Simulation summary

According to DFT-HSE06, AgTeSe2 (Pmn2_1, #31) has a calculated band gap of 0.00 eV.
According to DFT-HSE06, In2(C2O4)(SeO3)2·4H2O (P-1, #2) has a calculated band gap of 5.08 eV.
According to DFT-HSE06, Rb3Ru2O8 (R-3m, #166) has a calculated band gap of 0.12 eV.
At the DFT-HSE06 level, NaMgIrH4 (P2_1/m, #11) shows a calculated band gap of 1.65 eV.
According to r2SCAN+rVV10, SnAs2 (Pbam, #55) has a calculated band gap of 0.50 eV.
According to DFT-HSE06, Hf3TiC4 (Cmmm) has a calculated band gap of 0.00 eV.
According to DFT-HSE06, Li2CaThCl8 (P-1, #2) has a calculated band gap of 5.66 eV.
According to DFT-HSE06, CsHg2VCl8 (P-1, #2) has a calculated band gap of 3.01 eV.
At the DFT-r2SCAN level, Ca2Pt4GaSn3 (P-4m2, #115) shows a calculated band gap of 0.00 eV.
At the DFT-r2SCAN level, LaRu2C2 (Fddd) shows a calculated band gap of 0.00 eV.
At the r2SCAN+rVV10 level, SrCaSn2P2 (P4mm) shows a calculated band gap of 0.00 eV.
According to DFT-HSE06, Cs2UO2Br4 (P2_1/c, #14) has a calculated band gap of 3.45 eV.
According to DFT-HSE06, EuCuScSeS2 (Cmcm, #63) has a calculated band gap of 1.25 eV.
At the GW (G0W0@r2SCAN) level, Ba3Y4O9 (R32) shows a calculated band gap of 5.23 eV. In the lab, Ba3Y4O9 (R3) shows a band gap of 5.59 eV (powder, diffuse reflectance).
According to DFT-HSE06, TiO2 (Pnma) has a calculated band gap of 4.77 eV. Experimentally, TiO2 (phase not stated) has a band gap of 3.0 eV (bulk).
At the r2SCAN+rVV10 level, LiTl3Sb2Se6 (C2/m, #12) shows a calculated band gap of 0.00 eV.
According to DFT-HSE06, BaAu2 (I4_1/amd, #141) has a calculated band gap of 0.00 eV.
At the DFT-HSE06 level, ZrI2Cl (Amm2, #38) shows a calculated band gap of 0.74 eV.
According to DFT-HSE06, C10H16O4S2 (P-1, #2) has a calculated band gap of 4.76 eV.
According to DFT-r2SCAN, KCrO3Cl (P2_1/c, #14) has a calculated band gap of 3.10 eV.
At the DFT-r2SCAN level, Sr2Cu2Al (C2/c, #15) shows a calculated band gap of 0.00 eV.
According to DFT-r2SCAN, CrMn5Co2 (I4/mmm, #139) has a calculated band gap of 0.00 eV.
According to DFT-HSE06, BaPt3GeSi (Cmcm) has a calculated band gap of 0.00 eV.
At the DFT-HSE06 level, Li3Ce2US6 (C2/m, #12) shows a calculated band gap of 0.96 eV.
At the DFT-HSE06 level, ordered Cs0.5Li0.5AgBr2 (I222, #23) shows a calculated band gap of 2.93 eV.
According to DFT-HSE06, RbKSiSeS2 (C2/m, #12) has a calculated band gap of 3.41 eV.
According to DFT-HSE06, NaCuThSe3 (Cmcm) has a calculated band gap of 2.34 eV.
At the DFT-HSE06 level, NiMnTi2O6 (R3, #146) shows a calculated band gap of 3.40 eV.
According to DFT-HSE06, ThNiSnH2 (P6_3/mmc, #194) has a calculated band gap of 0.00 eV.
At the DFT-HSE06 level, BiScO3 (Pnma, #62) shows a calculated band gap of 4.02 eV.
At the DFT-HSE06 level, C13H11NO4 (P-1, #2) shows a calculated band gap of 2.94 eV.
At the DFT-HSE06 level, CrThSe3 (Pnma) shows a calculated band gap of 1.62 eV.